At the DFT-LDA level, CdO [F-43m, #216] shows a volume of 15.8 Å³/atom. In the lab, CdO (Fm-3m) shows a volume of 12.94 Å³/atom (diffraction).
According to GGA-PBE, BaS$_2$ [C2/c, #15] has a Hill-averaged shear modulus G$_H$ of 13.81 GPa, a polycrystalline Young's modulus (Hill) of 36.57 GPa, a Poisson's ratio (Hill) of 0.324, a polycrystalline longitudinal elastic wave velocity v$_l$ of 3.776 km s⁻¹, a transverse acoustic velocity v$_T$ in polycrystalline form of 1.926 km s⁻¹ and an elastic-constant Debye temperature T$_D$ of 206.9 K.
At the GGA-PBE level, AlB$_2$Co$_2$La$_2$ [C2/c, #15] shows an a-axis lattice constant of 15.89 angstrom, a b-axis length of 6.288 angstrom, a cell length c of 9.514 angstrom and a lattice angle β of the conventional cell of 107.1 deg.
According to GGA-PBE, rock-salt KCl [Fm-3m] (-2.4% biaxial strain in the (001) plane) has an E$_{strained}$ − E$_{unstrained}$ of 5.778 meV/atom and a mean in-plane stress σ$_∥$ (positive = tensile) of -1.172 GPa.
At the GGA-PBEsol level, Sn3Ge3N8 [Pm] (+1.5% biaxial strain in the (001) plane) shows a calculated bandgap energy of 0.72 eV.
According to PET-OMat-S (machine-learned potential), FeIr [R-3m] (+3% biaxial strain in the (0001) plane) has an E$_{strained}$ − E$_{unstrained}$ of 6.022 meV/atom and a mean in-plane stress σ$_∥$ (positive = tensile) of 6.362 GPa.
At the vdW-DF2 level, AlC [P6$_3$/mmc, #194] shows a volume of 12.5 Å³/atom.
According to GGA-PBE, Sn2BiTaO6 [Pmm2] (remark: doubtful: it includes the strain energy of another functional's geometry) has a formation energy per atom of -1.64 eV/atom.